GGA-PBEsol gives the point defect O_N in zirconium zinc nitride (Zr3Zn3N) in Fd-3m (substituted fraction x = 1/4) (remark: doubtful: the average over energy may be far from the value at the Fermi level itself, and can even change the other way) a mean density of states in a window of roughly ±0.4 eV centred on EF of 0.664 states/eV per atom.
HSE gives the neutral point defect V_Cs in CsPS3 in Immm (40-atom simulation cell) a calculated ε(lowest unoccupied) − ε(highest occupied) of 0.000 eV.
DFT-LDA gives a sheet of dehydroxylated pyrophyllite (Al2Si4O11) (2-layer) an ionization energy of 7.20 eV.
AM05 gives a neutral N interstitial in Ta2V3Mo in R-3m (24-atom cell) a mean density of states in a window of roughly ±0.4 eV centred on EF of 0.612 states/eV per atom.
r²SCAN predicts that the neutral point defect V_Ga (site 1 of 6) in indium gallium antimonide (InGa6Sb7) in P1 (28-atom simulation cell) has a calculated largest gap near EF of 0.283 eV and a calculated ε(lowest unoccupied) − ε(highest occupied) of 0.000 eV.
r²SCAN gives RhSrO6At in P312 (remark: doubtful) a hole eff. mass (directional harmonic avg.) of 1.720 m0.
GGA-PBEsol gives the (010) surface of Ag2H2F5 in Immm (4.8 Å film) an E_surf of 0.14 J/m2.
r²SCAN gives orthorhombic TlO4Cl in Pnma a cell volume per atom of 16.7 A^3/atom. Experiment gives it a volume of 17.02 Å³/atom (diffraction).
DFT-LDA predicts that a (11-20)-oriented Cd3Mg2SSe4 surface in R3m (d_slab = 8.4 Å) (remark: doubtful: it includes the strain energy of another functional's geometry) has an E_surf of 0.47 J/m2.
r²SCAN predicts that a (100) slab of Zn-Ga-Al compound Zn2Ga2Al3 in C2/m (d_slab = 17.1 Å) has a mean density of states in a window of roughly ±0.2 eV centred on EF of 0.336 states/eV per atom.
vdW-DF2 predicts that Fe substituting for Co (9-fold site) in Y6Co2Zn in Immm (1 in 8) has a mean density of states in a window of roughly ±0.4 eV centred on EF of 1.071 states/eV per atom, a spin polarization near the Fermi level of -6.20 %, a cell spin magnetic moment of 1.492 μ_B and a highest spin magnetic moment among all atomic sites of 1.589 μ_B.
PET-OMat-S (machine-learned potential) predicts that the neutral point defect v_Mn in AlFeMnMoV in R3m (35-atom host supercell, chemical potentials taken from the elemental phases) has a formation energy of 1.78 eV.